[DFT-PBE] Ca3Mn3SiGe2 [P6_3/mmc]: volume per atom = 21.6 Å³ per atom
[PET-MAD-S 1.6+D3(BJ) (machine-learned potential)] HfGeSi2O8 [Imm2], +1% biaxial strain in the (001) plane: volume per atom = 9.5 Å³ per atom
[DFT-PBE] tetragonal zirconium oxide sulfide, +1% biaxial strain in the (001) plane: volume per atom = 14.1 Å³ per atom; vs measured: unstrained ZrOS (P213): volume = 15.40 Å³/atom (diffraction)
[DFT-PBEsol] TiMn2 Laves phase, -3% uniaxial strain along [1-100]: volume per atom = 12.1 Å³ per atom; vs measured: unstrained TiMn2 (P63/mmc): volume = 13.38 Å³/atom (diffraction)
[SevenNet-0 (machine-learned potential)] Ge5Si3 [R3m], +0.75% uniaxial strain along [0001]: volume per atom = 22.2 Å³ per atom
[DFT-PBE] CoTiSn [P63/mmc]: volume per atom = 15.7 Å³ per atom; vs measured: CoTiSn (F-43m): volume = 17.97 Å³/atom (diffraction)
[DFT (r2SCAN)] body-centered cubic molybdenum: volume per atom = 15.7 Å³ per atom; vs measured: volume = 15.57 Å³/atom (diffraction)
[PET-MAD-S 1.6 (machine-learned potential)] WGe [P213]: volume per atom = 15.3 Å³ per atom
[MACE-MPA-0 (machine-learned potential)] Be3CdO4 [I-42m]: volume per atom = 9.0 Å³ per atom
[DFT-PBE] LaYAl2O6 [I-42m], at 1.5 GPa: volume per atom = 10.7 Å³ per atom
[revPBE+D3(BJ)] SrAuSi3 [I4mm], +0.75% biaxial strain in the (001) plane: volume per atom = 18.9 Å³ per atom
[PET-OMat-S+D3(BJ) (machine-learned potential)] demicheleite-(Br) (bismuth thiobromide), +2.25% uniaxial strain along [010]: volume per atom = 27.0 Å³ per atom; vs measured: unstrained BiSBr (Pnma): volume = 26.00 Å³/atom (diffraction)
[DFT-PBE] HgZnSe2 [P3m1], +2% biaxial strain in the (0001) plane: volume per atom = 27.7 Å³ per atom
[revPBE] cubic barium zirconium oxide [Pm-3m], -1.2% uniaxial strain along [111]: volume per atom = 15.3 Å³ per atom; vs measured: unstrained BaZrO3 (Pm-3m): volume = 14.73 Å³/atom (diffraction)
[MACE-MPA-0 (machine-learned potential)] Ni3Pd3Sn2 [Pmm2]: volume per atom = 14.8 Å³ per atom
[DFT-PBE] K6TaNbSe16 [C2], -1% biaxial strain in the (001) plane: volume per atom = 31.5 Å³ per atom
[DFT-PBE] γ′-Fe4C [Pm-3m], +1% biaxial strain in the (001) plane: volume per atom = 10.7 Å³ per atom
[optB86b-vdW] zinc-blende gallium mononitride [F-43m]: volume per atom = 11.5 Å³ per atom; vs measured: GaN (P63mc): volume = 11.52 Å³/atom (diffraction)
[PET-MAD-S 1.6 (machine-learned potential)] SrPdO2 [P4/mmm]: volume per atom = 14.1 Å³ per atom
[PET-OMat-S (machine-learned potential)] Sc2Ta2Al3 [P6/mmm], -0.5% biaxial strain in the (0001) plane: volume per atom = 18.2 Å³ per atom
[PET-OMAD-S (machine-learned potential)] MoGeC2 [P6_3mc], at 6 GPa: volume per atom = 12.0 Å³ per atom
[DFT (LDA)] Cd6S4SeTe [P3m1]: volume per atom = 26.3 Å³ per atom
[PET-OMat-S (machine-learned potential)] CuNiRh2F12 [P-1]: volume per atom = 12.5 Å³ per atom
[DFT (LDA)] PbSn3S4 [R-3m], at 4.5 GPa: volume per atom = 22.2 Å³ per atom